Computed values

anatase HfO2 in I41/amd by SevenNet-0+D3(BJ) (machine-learned potential) (remark: without LO-TO splitting) => highest zone-center phonon frequency 616 cm⁻¹ [experiment: HfO2 (P21/c): highest zone-centre phonon 773 cm⁻¹ (Raman scattering)]